Simulation summary

δ′-niobium(III) nitride | LDA | cell volume per atom 11 A^3/atom; vs experimental value: volume = 10.55 Å³/atom (diffraction)
PtMoSe4 (space group P-6m2, hexagonal) | GFN1-xTB (tight binding) | cell volume per atom 18 A^3/atom
NaCl-type rubidium bromide, -2% uniaxial strain along [001] | r2SCAN+D3(BJ) | cell volume per atom 40 A^3/atom; vs experimental value: unstrained RbBr (Fm-3m): volume = 40.65 Å³/atom (diffraction)
ZnSb2 (space group Pa-3, cubic) | PET-OMat-S (machine-learned potential) | cell volume per atom 25 A^3/atom
In3Ga5Te3Se5 (space group P3m1) | PBE+D3(BJ) | cell volume per atom 28 A^3/atom
GaInPSb (space group Pmm2, orthorhombic) | r2SCAN | cell volume per atom 27 A^3/atom
Bi3SbTe6 (space group Pm), +1.2% uniaxial strain along [100] | r2SCAN+D3(BJ) | cell volume per atom 35 A^3/atom
Cd2InFeO5 (space group P63/mmc) | PBE+U | cell volume per atom 14 A^3/atom
silver aluminium oxide (space group P6_3/mmc, hexagonal), +1.5% biaxial strain in the (0001) plane | CHGNet 0.3.0 (machine-learned potential) | cell volume per atom 12 A^3/atom; vs experimental value: unstrained AgAlO2 (P63/mmc): volume = 11.09 Å³/atom (diffraction)
InNaF4 (space group R-3m, rhombohedral) | PBEsol+D3(BJ) | cell volume per atom 12 A^3/atom
WTaSSe3 (space group P3m1, trigonal), +1.5% biaxial strain in the (0001) plane | PBE+D3(BJ) | cell volume per atom 20 A^3/atom
CsNa2CuS2 (space group P4mm) | PET-MAD-S 1.6+D3(BJ) (machine-learned potential) | cell volume per atom 27 A^3/atom
MnP-type nickel monogermanide, -1% biaxial strain in the (001) plane | PBEsol | cell volume per atom 13 A^3/atom; vs experimental value: unstrained NiGe (Pnma): volume = 13.40 Å³/atom (diffraction)
SnGeO4 (space group Cmmm) | LAK | cell volume per atom 11 A^3/atom
GaIn5N6 (space group P31m, trigonal) | GFN1-xTB (tight binding) | cell volume per atom 17 A^3/atom
Nb8AsP7 (space group C2, monoclinic) | PBE | cell volume per atom 16 A^3/atom
AlCuRh (space group P3m1, trigonal) | PBEsol | cell volume per atom 13 A^3/atom
shandite Sn2Co3S2, no spin | PBE | cell volume per atom 16 A^3/atom; vs experimental value: Sn2Co3S2 (R-3m): volume = 15.54 Å³/atom (diffraction)
NiCoFe2 (space group P4mm, tetragonal) | MACE-MPA-0 (machine-learned potential) | cell volume per atom 12 A^3/atom
Al2PAs (space group R3m, rhombohedral), at 2 GPa | LAK | cell volume per atom 22 A^3/atom
InCdScO4 (space group R3m, rhombohedral) | PBEsol | cell volume per atom 14 A^3/atom
GaInP2 (space group P3m1, trigonal), -2.25% biaxial strain in the (10-10) plane | PBEsol | cell volume per atom 22 A^3/atom
B2 MnNi (space group Pm-3m) | PET-OMat-S (machine-learned potential) | cell volume per atom 12 A^3/atom; vs experimental value: volume = 13.23 Å³/atom (diffraction)
PdNi3Si4 (space group Pm), +2.4% uniaxial strain along [001] | r2SCAN | cell volume per atom 13 A^3/atom
Pb3GeSn2 (space group Imm2, orthorhombic), +3% biaxial strain in the (010) plane | r2SCAN | cell volume per atom 38 A^3/atom
CuZrP (space group P-62m, hexagonal) | PBE | cell volume per atom 15 A^3/atom
Rh2IrGdGe2 (space group Imma, orthorhombic) | PBE+U | cell volume per atom 17 A^3/atom
Ge2SnSiO8 (space group Immm, orthorhombic), -2.4% biaxial strain in the (010) plane | PBEsol | cell volume per atom 9 A^3/atom
Ga4InP2Sb3 (space group R3m, rhombohedral), +0.75% biaxial strain in the (0001) plane | PET-OMat-S (machine-learned potential) | cell volume per atom 28 A^3/atom
InTi2N MAX phase, -0.75% uniaxial strain along [11-20] | r2SCAN | cell volume per atom 14 A^3/atom
rock-salt InN (space group Fm-3m) | PBE+rVV10L | cell volume per atom 13 A^3/atom; vs experimental value: InN (P63mc): volume = 15.39 Å³/atom (diffraction)
Mn2Sr3O8 (space group R-3m, rhombohedral) | r2SCAN | cell volume per atom 14 A^3/atom